Computed values

LN-type zinc metatitanate, substitutional iridium on the titanium site, substituted fraction x = 1/8 / DFT (PBEsol) / calculated maximum gap around the Fermi energy: 1.298 eV / calculated energy gap between occupied and unoccupied states: 0.000 eV [experiment: undoped ZnTiO3 (R-3): band gap = 3.1 eV]
InMnGaF6 (P312), (11-20) surface, 8.1 Å film / PET-OMat-S (machine-learned potential) / γ$_{surf}$: 0.36 J/m^2
AlZn$_4$ (0001) surface (R$\bar{3}$m, #166), t$_{film}$ = 10.9 Å / HSE06 hybrid DFT / calculated E$_{gap}$: 0.00 eV
copper cobalt germanium sulfide (I$\bar{4}$2m, #121) / r2SCAN meta-GGA (remark: not the ground state) / cell parameter a: 5.249 Å / unit cell dimension c: 10.53 Å [experiment: a = 5.3, c = 10.48 Å (stannite, 300 K)]
CdSr$_2$Sb$_2$ (1 1 0) surface (Cmc2$_1$, #36), t$_{film}$ = 9.1 Å / HSE12 / calculated E$_{gap}$: 1.40 eV
CsBaTeF (P4/nmm) / HSE06 hybrid DFT / calculated E$_{gap}$: 2.06 eV
Sc$_6$TeO$_{12}$ (10$\bar{1}$1) surface (R$\bar{3}$, #148), t$_{film}$ = 11.8 Å / DFT (PBEsol) / electron affinity: 3.44 eV
Mn$_2$Rb$_3$Br$_7$ (0 0 1) surface (I4/mmm, #139), t$_{film}$ = 13.6 Å / DFT-LDA (remark: not the ground state) / electron affinity: 3.38 eV
Ga$_2$Zn$_2$Y (P4/nmm, #129), neutral gallium-on-zinc antisite (4-fold site), 30-atom host supercell, chemical potentials taken from the elemental phases / vdW-DF2 (remark: doubtful: it includes the strain energy of another functional's geometry) / ΔE$_f$: 0.49 eV
Ta11TiAl3C9 (Cm), middle pair / r2SCAN meta-GGA / DOS within ~0.4 eV of E$_F$: 0.274 states/eV per atom
CuKS (Pnma, #62), substitutional nickel on the copper site, substituted fraction x = 1/8 / HSE06 hybrid DFT / cell parameter a: 10.75 Å / lattice parameter b: 5.378 Å / unit cell dimension c: 6.288 Å / average distance from the dopant site to its 2 nearest neighbors: 2.154 Å / relative change in volume per atom: 0.003 %
Ti3V2CN4 (I4mm) / HSE03 / DOS within ~0.4 eV of E$_F$: 0.398 states/eV per atom
H$_2$V$_2$O$_5$ (C2/m, #12) / GAM (remark: doubtful: it includes the strain energy of another functional's geometry) / enthalpy of formation: -1.56 eV atom⁻¹
AlB2-type yttrium diboride, substitutional gadolinium on the yttrium site, substituted fraction x = 1/18 / HSE06 hybrid DFT / DOS within ~0.4 eV of E$_F$: 0.247 states/eV per atom / spin polarization near the Fermi level: 0.21 % / total magnetic moment per cell: 7.378 μ_B / maximum local spin moment: 7.084 μ_B
scheelite-type strontium molybdate / DFT (PBEsol) / cell parameter a: 5.382 Å / unit cell dimension c: 11.90 Å [experiment: a = 5.38, c = 11.98 Å (H0_4 type)]
Sc$_2$YN$_3$ (1 0 0) surface (Pmmn, #59), t$_{film}$ = 6.5 Å / BEEF-vdW / electron affinity: 2.55 eV
Al$_3$NiSr$_3$Ge$_2$ (P31m, #157), neutral aluminum self-interstitial, 27-atom supercell / DFT (PBEsol) / DOS within ~0.4 eV of E$_F$: 0.332 states/eV per atom
CdPbO3 (R-3), (0001) surface, 10.0 Å film / LAK / electron affinity: 5.33 eV
orthorhombic CoLa$_2$O$_4$ / TM / magnetic moment per atom: 0.24 μB/atom
AgRh$_2$Sr$_6$ (11$\bar{2}$0) surface (P$\bar{3}$1m, #162), t$_{film}$ = 14.7 Å / HSE06 hybrid DFT / calculated E$_{gap}$: 0.00 eV
SbP$_3$ (R3, #146) / HSE06 hybrid DFT / cell parameter a: 8.407 Å / unit cell dimension c: 4.441 Å / D$_{calc}$: 3.934 g/cm³ / average nearest-neighbour interatomic distance: 2.309 Å / average distance from Sb to its 3 nearest neighbors: 2.592 Å
GaY (Cmcm, #63) / DFT (PBEsol) / cell parameter a: 4.278 Å / lattice parameter b: 10.78 Å / unit cell dimension c: 4.015 Å / D$_{calc}$: 5.687 g/cm³ / average nearest-neighbour interatomic distance: 2.800 Å [experiment: a = 4.302, b = 10.86, c = 4.073 Å (on the paper's own axes)]
wurtzite-stannite Cu$_2$MgSiSe$_4$, substitutional antimony on the silicon site, substituted fraction x = 1/4 / r2SCAN meta-GGA / total magnetic moment per cell: 1 μ_B / maximum local spin moment: 0.135 μ_B
Zn$_2$Mg$_2$S$_3$Se (R3m, #160), substitutional cadmium on the zinc site (next to 4 S), substituted fraction x = 1/8 / DFT-LDA / calculated maximum gap around the Fermi energy: 1.637 eV / calculated energy gap between occupied and unoccupied states: 1.637 eV
Sn$_2$ZnGd (P4/nmm, #129) / DFT (PBEsol) / mean atomic volume: 22.7 Å3/atom
α-tantalum hemicarbide (P$\bar{3}$m1, #164), substitutional rhodium on the tantalum site, substituted fraction x = 1/18 / r²SCAN+rVV10 (remark: doubtful: it includes the strain energy of another functional's geometry) / substitution energy E$_{sub}$: 1.96 eV
RuBa$_2$H$_6$ (Fm$\bar{3}$m, #225), neutral vacancy on the ruthenium sublattice, 36-atom supercell / BLYP / total magnetic moment per cell: 2 μ_B
GaZnMn$_2$ (1 1 0) surface (Fm$\bar{3}$m, #225), t$_{film}$ = 4.1 Å / r2SCAN meta-GGA / calculated E$_{gap}$: 0.00 eV
WMo2Cr (P4mm) / r2SCAN meta-GGA / calculated E$_{gap}$: 0.00 eV
CsAgS3 (C2/c), (001) surface, 10.3 Å film / DFT (PBEsol) / ionization potential (IP): 4.62 eV
Fe$_2$LaCaO$_6$ (R32, #155), neutral lanthanum-on-calcium antisite, 40-atom host supercell, chemical potentials taken from the elemental phases / r²SCAN+rVV10 (remark: doubtful: it includes the strain energy of another functional's geometry) / ΔE$_f$: -2.15 eV
NbZr$_6$C$_7$ (R$\bar{3}$m, #166), substitutional hafnium on the zirconium site (site 1 of 3), substituted fraction x = 1/18 / SG4 / DOS within ~0.4 eV of E$_F$: 0.218 states/eV per atom